Simulation summary

antifluorite K2OsBr6, uniaxial [111] strain of +2%
functional: MN15-L
total magnetic moment per atom: 0.22 μB per atom

Tl2PdF3Cl [Amm2]
functional: WC
enthalpy of formation: -1.42 eV/atom

spinel Ni3Se4
functional: optPBE-vdW
volume: 18.3 Å^3/atom
experiment: Ni3Se4 (C2/m): volume 16.79 Å³/atom (diffraction)

InAl2P2Sb [Imm2]
functional: DFT (r2SCAN)
enthalpy of formation: -0.44 eV/atom

Ta3Pd2 [I4/mmm]
functional: WC
remark: doubtful: it includes the strain energy of another functional's geometry
enthalpy of formation: -0.31 eV/atom

W3Se2Te4 [P3m1]
functional: DFT-LDA
hole effective mass (harmonic mean over directions): 0.658 mₑ

GeAsSe [Pnna], uniaxial [100] strain of +4.5%
functional: DFT-LDA
calculated energy band gap: 1.18 eV

γ-Ni2SiO4, [111] axis strained by -1.5%, remaining dimensions unchanged
functional: mBJ
electron effective mass: 2.07 mₑ

ordered ScSi0.25Ge0.75 [P-1], P-1 atomic arrangement with 50% mixed pairs
functional: PET-OMAD-S (machine-learned potential)
enthalpy of formation: -0.91 eV/atom

CsMnF6 [R-3m]
functional: DFT (r2SCAN)
remark: doubtful: the average over energy may be far from the value at the Fermi level itself, and can even change the other way
average DOS within approximately ±0.2 eV of the Fermi level: 0.778 states/eV per atom

TaMo3Ir2Co2 [Fmm2]
functional: DFT (r2SCAN)
enthalpy of formation: -0.13 eV/atom

GdNbO4 [C2/c], +1% uniaxial strain along [010]
functional: DFT (PBEsol)
volume: 12.5 Å^3/atom

Nb2Se [C2/m]
functional: DFT (PBEsol)
calculated energy band gap: 0.00 eV

KPdF3 [Pm-3m]
functional: DFT (PBEsol)
volume: 15.1 Å^3/atom

Ba3As2Sb [P-62m]
functional: rMS-RPBEl
enthalpy of formation: -1.10 eV/atom

Ga5Al2As4P3 [R3m]
functional: DFT (r2SCAN)
calculated lowest direct band-gap energy E_dir: 1.495 eV

CsAlTe2 [Immm]
functional: DFT (PBEsol)
calculated lowest direct band-gap energy E_dir: 1.986 eV

Ba2HfOS3 [Immm], (001) biaxial strain, ε = +0.5%
functional: SCAN0
calculated lowest direct band-gap energy E_dir: 3.525 eV

CaEuFe4Si4 [Cmmm], (010) biaxial strain, ε = -2%
functional: hybrid DFT (HSE06)
average DOS within approximately ±0.2 eV of the Fermi level: 0.306 states/eV per atom
electron spin polarization in an energy window around EF: 25.07 %
maximum atom-resolved spin moment: 6.854 Bohr magnetons

K2TlPO4 [Imm2]
functional: DFT-LDA
calculated energy band gap: 3.59 eV

NiCu2 [C2/m], under 16 GPa
functional: hybrid DFT (HSE06)
calculated energy band gap: 0.00 eV

Fr2CuCl5 [P4/mmm], (001) biaxial strain, ε = +1.5%
functional: DFT (PBEsol)
remark: doubtful: the k-mesh, or the interpolation on it, may be too coarse
maximum atom-resolved spin moment: 0.291 Bohr magnetons

YMn2SnSi [I4mm], uniaxial [110] strain of +1%
functional: DFT (PBEsol)
total magnetic moment per atom: 0.00 μB per atom

RbAuO2 [Cmcm]
functional: DFT (PBEsol)
remark: doubtful
enthalpy of formation: -0.76 eV/atom